Simulation summary

Calculations on tetragonal AuCsI3 perovskite in I4/mmm, no. 139 with revTPSS yield a volume of 42.0 Å^3/atom. In experiments on it, the volume is 41.49 Å³/atom (297 K, diffraction).
Calculations on AlB2-type B2Ta with r2SCAN+D4 yield a volume of 9.1 Å^3/atom. In the lab, B2Ta (P6/mmm) shows a volume of 8.81 Å³/atom (diffraction).